DFT results

According to PET-OMat-S+D3(BJ) (machine-learned potential), 2H-WS2 (P63/mmc) has a volume of 18 A^3/atom. In experiments on it, the volume is 17.68 Å³/atom (diffraction).
According to r2SCAN+D3(BJ), copper zirconium chloride (Cu2ZrCl6) (R-3) (remark: doubtful) has a reciprocal of the direction-averaged inverse hole effective mass of 2.005 m0.
At the DFT (PBEsol) level, W (Im-3m) shows a bulk resistivity at room temperature of 5 micro-ohm cm. As measured, it has a resistivity of 5.5 μΩ cm (body-centered cubic).
According to DFT (PBEsol), radium selenide (RaSe) (Fm-3m) (on the lattice of RaTe) (remark: without LO-TO splitting) has a top zone-centre optical mode of 54 cm-1.